Nb4Rh2Te13 [C2/m] was studied in r2SCAN+D4, where its volume per atom equals 28.3 Å³/atom. Bi3Te4 [P-3m1, #164] was studied in optB86b-vdW, where its volume per atom equals 34.7 Å³/atom. Within r²SCAN, PtB (platinum monoboride) [R-3m, #166] is found to have a volume per atom of 11.6 Å³/atom. Measurements on PtB (P63/mmc) find a volume of 9.91 Å³/atom (diffraction). Ca4Bi2O [I4/mmm] was studied in r2SCAN+rVV10, where its volume per atom equals 26.1 Å³/atom. Within OFR2, Pd4S [P-421c] is found to have a volume per atom of 14.6 Å³/atom. alpha-zinc metaphosphate [C2/c, #15] was studied in HSE06, where its volume per atom equals 11.6 Å³/atom. Measurements on it find a volume of 11.31 Å³/atom (diffraction). NdNiIn4 [Cmcm, #63] was studied in r²SCAN, where its volume per atom equals 22.4 Å³/atom. GeI3Br4 [Amm2] was studied in r2SCAN+rVV10, where its volume per atom equals 39.0 Å³/atom. Within r2SCAN+U, alpha-TeO2 [P41212] (no spin) is found to have a volume per atom of 15.1 Å³/atom. Measurements on TeO2 (P41212) find a volume of 14.66 Å³/atom (diffraction). Within r2SCAN+U, Ca4Fe9O17 [P1] is found to have a volume per atom of 11.9 Å³/atom. BaCr(PO4)2 [C2/m, #12] was studied in r2SCAN+U, where its volume per atom equals 13.2 Å³/atom. hexagonal gallium(III) nitride (nonmagnetic calculation) was studied in r²SCAN, where its volume per atom equals 11.4 Å³/atom. When GaN (P63mc) is measured, the volume is 11.52 Å³/atom (diffraction). Within r²SCAN, dhcp La [P63/mmc] is found to have a volume per atom of 37.3 Å³/atom. Experiment gives La (P63/mmc) a volume of 37.42 Å³/atom (diffraction). Ti2HgN [P6_3/mmc, #194] was studied in r²SCAN, where its volume per atom equals 14.2 Å³/atom. Within r2SCAN+rVV10, SrSn3Se4 [R-3m, #166] is found to have a volume per atom of 28.1 Å³/atom. Within r2SCAN+rVV10, Tl4GeI6 [P4/mnc, #128] is found to have a volume per atom of 36.9 Å³/atom.